Simulation summary

Mo3RhAl4 (Cmmm) by r2SCAN -> electronic density of states near the Fermi level (within about 0.2 eV) 0.533 states/eV per atom
AgIn (Cmcm) by PBEsol -> electronic density of states near the Fermi level (within about 0.2 eV) 0.317 states/eV per atom, orientationally averaged unscreened plasma frequency 7.669 eV, ρ_0λ averaged over transport directions 10.50 10⁻¹⁶ Ω m²
NbGe (P63/mmc) by rSCAN -> electronic density of states near the Fermi level (within about 0.2 eV) 0.878 states/eV per atom, average electron speed at the Fermi level 4.642 10⁵ m/s
Cs2HgF5 (P4/mmm) by vdW-DF3-opt2 -> electronic density of states near the Fermi level (within about 0.2 eV) 0.745 states/eV per atom
MnNb (Pm-3m) by r2SCAN -> electronic density of states near the Fermi level (within about 0.2 eV) 0.299 states/eV per atom, average electron speed at the Fermi level 7.049 10⁵ m/s, Voigt–Reuss–Hill shear modulus 107.7 GPa, Young's modulus E in the Hill approximation 280.1 GPa, C11 459.5 GPa, C12 120.4 GPa
W4NbC5 (Amm2) by HSEsol -> electronic density of states near the Fermi level (within about 0.2 eV) 0.267 states/eV per atom
L12-ordered Fe3Pt, +1.5% equibiaxial strain in (111) by r2SCAN -> electronic density of states near the Fermi level (within about 0.2 eV) 0.665 states/eV per atom, average electron speed at the Fermi level 3.680 10⁵ m/s, spin polarisation in the vicinity of the Fermi level -67.44 %, largest on-site spin moment 3.092 μB, energy relative to the unstrained structure -7.524 meV/atom, average in-plane stress (tensile positive) -1.704 GPa; vs measured: unstrained Fe3Pt (Pm-3m): ordered moment = 2.7 μB (for Fe)
In4SbP3 (Pm-3m) by AM05+SOC -> electronic density of states near the Fermi level (within about 0.2 eV) 0.568 states/eV per atom
NbRu2 (Immm) by PBEsol -> electronic density of states near the Fermi level (within about 0.2 eV) 1.327 states/eV per atom, average electron speed at the Fermi level 3.500 10⁵ m/s, Voigt–Reuss–Hill shear modulus 88.22 GPa, Young's modulus E in the Hill approximation 238.3 GPa, ν_H 0.351, longitudinal sound speed in the polycrystalline material 5.892 km/s
Sc5In (P-62m) by PBEsol -> electronic density of states near the Fermi level (within about 0.2 eV) 1.819 states/eV per atom, Voigt–Reuss–Hill shear modulus 31.36 GPa, Young's modulus E in the Hill approximation 80.51 GPa, C11 95.23 GPa, C12 44.43 GPa, C13 41.49 GPa
CaPdRhP2 (I-4m2) by HSE06 -> electronic density of states near the Fermi level (within about 0.2 eV) 0.322 states/eV per atom
RuCoNiAl3 (P3m1) by BLYP -> electronic density of states near the Fermi level (within about 0.2 eV) 0.506 states/eV per atom
Sc2Zr2Ag (I4/mmm) by r2SCAN+SOC -> electronic density of states near the Fermi level (within about 0.2 eV) 1.314 states/eV per atom
ZrSnSe2Te2 (P3m1) by SCAN+rVV10 -> electronic density of states near the Fermi level (within about 0.2 eV) 0.182 states/eV per atom
Cd2Sn2SeTe3 (R3m) by MS-PBEl -> electronic density of states near the Fermi level (within about 0.2 eV) 0.138 states/eV per atom
BaLa2Hg3 (P4/mmm) by HSE06 -> electronic density of states near the Fermi level (within about 0.2 eV) 0.787 states/eV per atom, Voigt–Reuss–Hill shear modulus 20.93 GPa, Young's modulus E in the Hill approximation 53.75 GPa, C11 64.27 GPa, C12 30.18 GPa, C13 29.67 GPa